Simulation summary

Ba₂SrCaTe₄ (space group I4/mmm) by r²SCAN => volume 40.0 Å³ per atom
FeN₄ (iron tetranitride) (space group P-1), -3% biaxial strain in the (001) plane, other dimensions held by HSE => magnetic moment 0.00 μB per atom
anticotunnite lithia, +0.8% uniaxial strain along [100] by HSE => volume 7.6 Å³ per atom; vs experimental value: unstrained Li2O (Fm-3m): volume 8.23 Å³/atom (diffraction)
Ga₃Al₂AsN₂P₂ (space group Cm) by GGA-PBEsol => formation energy -0.44 eV per atom
LaMg₆Al₂ (space group P4/mmm) by OFR2 => density of states within about 0.2 eV of the Fermi level 0.376 states/eV per atom
PtAu (space group P4/nmm), 2 + 2 superlattice by r²SCAN => phonon-limited resistivity at 300 K 10.6 μΩ cm; vs experimental value: Au0.5Pt0.5 (alloy): resistivity 43.5 μΩ cm (quenched single-phase solid solution, approximate maximum near 50% Au)
Cs₂Sn₂Cl₅I (space group Amm2) by MACE-MPA-0 (machine-learned potential) => lowest optical phonon at the zone centre (negative if imaginary) -80.71 cm⁻¹
BaAl₂SiSe₆ (space group P1), +1.2% biaxial strain in the (010) plane by HSE => lowest optical phonon at the zone centre (negative if imaginary) 40.46 cm⁻¹
K₂SrOsO₆ (space group Fm-3m) by GGA-PBEsol (remark: doubtful) => mean electronic relative permittivity 4.309, long-wavelength refractive index (mean over directions) 2.076
Ga₂Al₂As₃Sb (space group Cmm2), +2% uniaxial strain along [010] by GGA-PBEsol (remark: without LO-TO splitting) => highest zone-center phonon 350 cm⁻¹
Ga₂Al₂Te₅S (space group Cm) by rVV10 => formation energy -0.39 eV per atom
CaTaVO₆ (space group Cm) by GGA-PBEsol => volume 12.9 Å³ per atom
ZnWN₂ (space group P6₃/mmc) by MGGAC => theoretical band gap 0.62 eV
Ga₄N₃P (space group P3m1) by MACE-MPA-0 (machine-learned potential) (remark: without LO-TO splitting) => highest zone-center phonon 586 cm⁻¹
Sr₃SiO (space group Imma) by r²SCAN => electron effective mass 0.13 electron masses
ScGa₂N₃ (space group Imm2), on the lattice of ScIn2N3 by r²SCAN => static dielectric constant 16.1
CoCuAl (space group I4mm), -3.6% uniaxial strain along [110], other dimensions held by GGA-PBEsol => density of states within about 0.2 eV of the Fermi level 0.498 states/eV per atom, mean Fermi velocity 3.772 10⁵ m/s, Drude plasma energy (mean over directions) 4.546 eV, resistivity times mean free path, ρλ (mean over directions) 11.35 10⁻¹⁶ Ω m², energy relative to the unstrained cell 16.13 meV/atom, uniaxial stress, positive in tension -12.97 GPa
AgBC₄N₄ (silver tetracyanoborate) (space group P-43m), -1% uniaxial strain along [001] by GGA-PBEsol => volume 18.4 Å³ per atom
Li₂SiF₆ (lithium fluorosilicate) (space group P-31m) by r²SCAN => density 3.226 g/cm³, mean distance to the nearest neighbour 1.770 Å, lattice constant a 4.678 Å, lattice constant c 4.236 Å, mean distance from the Si site to its 6 nearest neighbours 1.703 Å; vs experimental value: Li2SiF6 (hexagonal, P321): density 2.8 g/cm³
LiRhIn₂ (space group Fm-3m) by WC => lowest optical phonon at the zone centre (negative if imaginary) 138.7 cm⁻¹
Fe3Ge (space group Fm-3m), +2.4% uniaxial strain along [111] by r²SCAN => magnetic moment 1.81 μB per atom; vs experimental value: unstrained Fe3Ge (Fm-3m): saturation moment per atom 1.323 μB (saturation magnetisation)
MnIr₃Al₂ (space group P-3m1) by r²SCAN => density of states within about 0.4 eV of the Fermi level 0.297 states/eV per atom, spin polarisation near the Fermi level 60.64 %, largest spin moment on one atom 3.827 μB
α-quartz germanium oxide (space group P3₁21) by SG4 (remark: without LO-TO splitting) => highest zone-center phonon 908 cm⁻¹; vs experimental value: highest zone-centre phonon 960 cm⁻¹ (Raman)
chalcopyrite MgSiAs2 (space group I-42d), +3.6% shear strain between [001] and [100] by GGA-PBEsol => theoretical band gap 0.99 eV; vs experimental value: unstrained MgSiAs2 (I-42d): optical gap 1.83 eV (at an unstated temperature)